{"formula": "Cr₂LiNaF₈", "sg": "Immm, no. 71", "xc": "HSE06 hybrid DFT", "magnetic moment [μB/atom]": 0.5}
{"formula": "rock-salt stannous selenide", "sg": "Fm3̄m, no. 225", "xc": "DFT (PBE)", "bulk modulus [GPa]": 49, "experiment": "SnSe (GeS-type orthorhombic (Phase I), Pnma): bulk modulus 39.8 GPa (powder, 300 K, EOS fit to synchrotron XRD P-V data)"}
{"formula": "SnCuAg₂", "sg": "Pmn2₁, no. 31", "case": "-1.6% biaxial strain in the (100) plane", "xc": "DFT (PBEsol)", "density of states within about 0.2 eV of the Fermi level [states/eV per atom]": 0.255, "energy relative to the unstrained cell [meV/atom]": 4.085, "mean in-plane stress, positive in tension [GPa]": -2.524}
{"formula": "FeRhAsBi", "sg": "P3m1", "xc": "PET-OMat-S (machine-learned potential)", "remark": "not the ground state", "formation energy [eV/atom]": 0.0}
{"formula": "RbCo2Ta3O10", "sg": "P4/mmm", "xc": "PBE+U", "formation energy [eV/atom]": -2.5}
{"formula": "GaAlO3", "sg": "Pmn21", "case": "-0.5% biaxial strain in the (001) plane", "xc": "DFT (PBE)", "remark": "doubtful", "hole mass (harmonic mean over directions) [m_e]": 2.755}
{"formula": "NiCo₄V₃Si₄", "sg": "Pm, no. 6", "case": "-2.4% biaxial strain in the (001) plane", "xc": "DFT (PBE)", "magnetic moment [μB/atom]": 0.1}
{"formula": "ZnCdSeTe", "sg": "P3m1, no. 156", "case": "+1% biaxial strain in the (0001) plane, other dimensions held", "xc": "Stillinger-Weber (force field)", "lowest optical phonon at the zone centre (negative if imaginary) [cm⁻¹]": 68.73}
{"formula": "Mo₂SSe₂Te", "sg": "P3m1, no. 156", "case": "+1% biaxial strain in the (0001) plane", "xc": "PBE+D3(BJ)", "energy relative to the unstrained cell [meV/atom]": 2.490, "mean in-plane stress, positive in tension [GPa]": 2.085}
{"formula": "BiAsSe₂Te", "sg": "R3m, no. 160", "case": "on the lattice of BiSbSe2Te", "xc": "GW (G0W0@PBE)", "calculated band gap [eV]": 0.6}
{"formula": "AlB2-type hafnium diboride", "case": "+0.8% biaxial strain in the (0001) plane", "xc": "MACE-MPA-0 (machine-learned potential)", "lowest optical phonon at the zone centre (negative if imaginary) [cm⁻¹]": 363.5}
{"formula": "wurtzite-stannite CZGeS", "xc": "WC", "remark": "doubtful: it includes the strain energy of another functional's geometry", "formation energy [eV/atom]": -0.5}
{"formula": "rock-salt caesium bromide", "sg": "Fm3̄m, no. 225", "xc": "DFT (PBEsol)", "density [g/cm³]": 3.804, "mean distance to the nearest neighbour [Å]": 3.595, "lattice constant a [Å]": 7.189, "mean distance from the Cs site to its 6 nearest neighbours [Å]": 3.595, "experiment": "a = 7.23 Å (β, rock-salt); CsBr (cubic, Pm-3m): density 4.433 g/cm³"}
{"formula": "InSc₂Y₃N₆", "sg": "Cm, no. 8", "case": "-0.75% biaxial strain in the (010) plane", "xc": "DFT (PBEsol)", "hole mass (harmonic mean over directions) [m_e]": 0.543, "energy relative to the unstrained cell [meV/atom]": 1.876, "mean in-plane stress, positive in tension [GPa]": -2.962}
{"formula": "IrZrSi₂", "sg": "Pmc2₁, no. 26", "xc": "DFT (PBEsol)", "calculated band gap [eV]": 0.0}
{"formula": "Zr₃HfO₈", "sg": "P4̄m2, no. 115", "case": "-1.6% biaxial strain in the (001) plane", "xc": "DFT (PBE)", "volume [Å³/atom]": 11}